| formula | symmetry | case | functional | remark | result | expt. |
|---|---|---|---|---|---|---|
| Al4SbAs3 | P-43m, cubic | - | DFT (PBEsol) | - | birefringence Δn (ne − no) 0.000 | - |
| Cd4Hg3S6Se | R3m, rhombohedral | at 1 GPa | HSE06 hybrid DFT | - | theoretical Eg (direct) 0.679 eV | - |
| BaMgTe2 | R-3m, rhombohedral | - | HSE06 hybrid DFT | - | ΔHf -1.43 eV/atom | - |
| MoV2C2 | R-3m, rhombohedral | on the lattice of TiV2C2 | optB88-vdW | - | density of states N(E) averaged over approximately EF ± 0.2 eV 0.756 states/eV per atom | - |
| KNN | Pm, monoclinic | -1.5% biaxial strain in the (001) plane | DFT (PBEsol) | - | lowest Γ-point phonon frequency excluding acoustic modes (imaginary reported as negative) 93.25 1/cm; ⟨ε∞⟩ 5.321; mean long-wavelength refractive index 2.307 | Na0.5K0.5NbO3 (alloy, Amm2): refractive index = 2.23 (film, at 670 nm, along c, 298 K, approximate value, waveguide refractometry); unstrained KNaNb2O6 (alloy, Amm2): electronic permittivity = 4.8 (99% dense, 295 K, oscillator fit to infrared reflectivity and THz spectra) |
| dhcp palladium | - | +1.6% uniaxial strain along [11-20], other dimensions held | HSE12s | - | theoretical energy gap 0.00 eV | unstrained Pd (phase not stated): band gap = 0 eV (a metal, no gap) |
| wurtzite AlP | P63mc | at 6 GPa | r2SCAN meta-GGA | without LO-TO splitting | highest optical phonon frequency at Γ 471 1/cm | - |
| Al3PAsSb | P3m1, trigonal | +0.8% biaxial strain in the (11-20) plane | r2SCAN meta-GGA | - | theoretical Eg (direct) 1.030 eV | - |